crystal	symmetry	method	volume [Å³ per atom]	measured
ScNiAsH	P-6m2	r2SCAN	12	-
ordered Mg₀.₅Zn₀.₅Pt	I4/mmm	r2SCAN	15	-
BaBeLa₂O₅	I4/mcm	r2SCAN	14	BaBeLa2O5 (P21/c): volume = 14.01 Å³/atom (diffraction)
As₂CaMnZn	P3m1	r2SCAN	21	-